Ti₄Au₂N₃ (space group P3̄m1) was studied in r²SCAN, where its incompressibility equals 207 GPa. Within r²SCAN, PdCaAs (space group P6₃/mmc) is found to have an incompressibility of 76 GPa. Within r2SCAN+rVV10, WXe₂Cl₆ (space group Fm3̄m) is found to have an incompressibility of 5 GPa. LiYCu2P2 (space group P-3m1) was studied in r²SCAN, where its incompressibility equals 94 GPa. Within r²SCAN, ZnCo₂Fe (space group Fm3̄m) is found to have an incompressibility of 180 GPa. Sn₂Ir₂La (space group P4/nmm) was studied in r²SCAN, where its incompressibility equals 137 GPa. Measurements on FeS (P-62c) find a bulk modulus of 82 GPa (300 K, compression data). Within r2SCAN+rVV10, iron(II) sulfide (FeS) (space group I4̄m2) is found to have an incompressibility of 66 GPa. Within r2SCAN+rVV10, NeLaOBr (space group P4/nmm) is found to have an incompressibility of 23 GPa. Within r2SCAN+rVV10, Rb2CaTa2O7 (space group I4/mmm) is found to have an incompressibility of 107 GPa. Ru₃VH₃ (space group P3m1) was studied in r²SCAN, where its incompressibility equals 286 GPa. Within r²SCAN, RuTcCrSc (space group F4̄3m) is found to have an incompressibility of 181 GPa. Be₂Li₃B₄ (space group C2/m) was studied in GGA-PBE, where its incompressibility equals 66 GPa.